Simulation summary

With DFT-PBEsol, we obtain for ScPd (space group Pm-3m) a lattice parameter a of 3.267 angstrom, a D$_{calc}$ of 7.211 g cm⁻³, a mean NN distance of 2.829 angstrom and an average distance from Pd to its 8 nearest neighbors of 2.829 angstrom. In the lab, ScPd (Pm-3m) shows a = 3.283 Å (experimental lattice constant quoted from earlier work).

With DFT-r2SCAN, we obtain for InAl$_2$PSb$_2$ (space group Imm2, no. 44) a lattice parameter a of 4.311 angstrom, a lattice parameter b of 12.80 angstrom, a cell length c of 6.072 angstrom, a D$_{calc}$ of 4.393 g cm⁻³, a mean NN distance of 2.505 angstrom and an average distance from In to its 4 nearest neighbors of 2.713 angstrom.

Calculations on chalcopyrite copper gallium ditelluride with DFT-HSE06 yield a lattice parameter a of 6.061 angstrom, a cell length c of 12.03 angstrom, a D$_{calc}$ of 5.837 g cm⁻³, a mean NN distance of 2.606 angstrom and an average distance from Ga to its 4 nearest neighbors of 2.642 angstrom. In the lab, it shows a = 6.013, c = 11.93 Å (chalcopyrite, 298 K) and a density of 5.99 g/cm³ (chalcopyrite).

With DFT-r2SCAN, we obtain for SnPbSb$_2$O$_4$Cl$_2$ (space group Amm2, no. 38) a lattice parameter a of 5.433 angstrom, a lattice parameter b of 5.546 angstrom, a cell length c of 12.39 angstrom, a D$_{calc}$ of 6.263 g cm⁻³, a mean NN distance of 2.378 angstrom and an average distance from Sb to its 4 nearest neighbors of 2.116 angstrom.

Calculations on IrGa$_2$ (space group C2/m, no. 12) with DFT-r2SCAN yield a lattice parameter a of 9.133 angstrom, a lattice parameter b of 3.038 angstrom, a cell length c of 7.329 angstrom, a D$_{calc}$ of 11.90 g cm⁻³, a mean NN distance of 2.536 angstrom and a conventional unit cell angle β of 114.4 °.

With DFT-r2SCAN, we obtain for NiAuSn$_4$ (space group P4/mmm, no. 123) a lattice parameter a of 4.533 angstrom, a cell length c of 6.639 angstrom, a D$_{calc}$ of 8.891 g cm⁻³, a mean NN distance of 2.764 angstrom and an average distance from Au to its 8 nearest neighbors of 2.881 angstrom.

With DFT-HSE06, we obtain for SrCeN$_2$ (space group R$\bar{3}$m, no. 166) a lattice parameter a of 3.608 angstrom, a cell length c of 17.91 angstrom, a D$_{calc}$ of 6.309 g cm⁻³, a mean NN distance of 2.494 angstrom and an average distance from Ce to its 6 nearest neighbors of 2.415 angstrom. Experiment gives it a = 3.622, c = 17.958 Å (diffraction).

Calculations on Ta$_5$VAu$_2$ (space group P$\bar{4}$m2, no. 115) with DFT-r2SCAN yield a lattice parameter a of 5.186 angstrom, a cell length c of 5.135 angstrom, a D$_{calc}$ of 16.23 g cm⁻³, a mean NN distance of 2.646 angstrom and an average distance from Au to its 12 nearest neighbors of 2.890 angstrom.

Calculations on AuF2 (space group Immm) with r2SCAN+D3(BJ) yield a lattice parameter a of 3.448 angstrom, a D$_{calc}$ of 8.296 g cm⁻³, a mean NN distance of 2.112 angstrom and an average distance from Au to its 4 nearest neighbors of 2.112 angstrom.

Calculations on Cu2Y2Sr2SeSTe4 (space group Amm2) with DFT-r2SCAN yield a lattice parameter a of 10.67 angstrom, a lattice parameter b of 4.257 angstrom, a cell length c of 14.37 angstrom, a D$_{calc}$ of 5.609 g cm⁻³, a mean NN distance of 2.690 angstrom and an average distance from Cu to its 4 nearest neighbors of 2.561 angstrom.

Calculations on BaCuGe$_2$ (space group Cmcm, no. 63) with DFT-r2SCAN yield a lattice parameter a of 4.691 angstrom, a lattice parameter b of 18.08 angstrom, a cell length c of 4.284 angstrom, a D$_{calc}$ of 6.327 g cm⁻³, a mean NN distance of 2.716 angstrom and an average distance from Ba to its 15 nearest neighbors of 3.465 angstrom.

Calculations on Mn2FeGe3 (space group Cmmm) with DFT-PBEsol yield a lattice parameter a of 5.014 angstrom, a lattice parameter b of 8.536 angstrom, a cell length c of 4.001 angstrom, a D$_{calc}$ of 7.440 g cm⁻³, a mean NN distance of 2.463 angstrom and an average distance from Ge to its 6 nearest neighbors of 2.470 angstrom.

With DFT-r2SCAN, we obtain for VPt (space group P4/mmm) a lattice parameter a of 2.687 angstrom, a cell length c of 3.889 angstrom, a D$_{calc}$ of 14.55 g cm⁻³, a mean NN distance of 2.687 angstrom and an average distance from Pt to its 12 nearest neighbors of 2.708 angstrom. As measured, it has a = 2.694, c = 3.88 Å (diffraction).

Calculations on Co2GaGe (space group Fm-3m) with DFT-PBEsol yield a lattice parameter a of 5.734 angstrom, a D$_{calc}$ of 9.168 g cm⁻³, a mean NN distance of 2.483 angstrom and an average distance from Co to its 8 nearest neighbors of 2.483 angstrom.

Calculations on AcHClI (space group R3m, no. 160) with r2SCAN+D3(BJ) yield a lattice parameter a of 4.316 angstrom, a cell length c of 21.35 angstrom, a D$_{calc}$ of 5.645 g cm⁻³, a mean NN distance of 2.841 angstrom and an average distance from Cl to its 6 nearest neighbors of 3.035 angstrom.

With r2SCAN+rVV10, we obtain for a sheet of Mn2Ga2Se5 (two layers, parallel, Se over Se) a lattice parameter a of 3.862 angstrom, a mean NN distance of 2.471 angstrom, a thickness between the outermost atoms of 29.51 angstrom and a centre-to-centre interlayer spacing of 16.74 angstrom.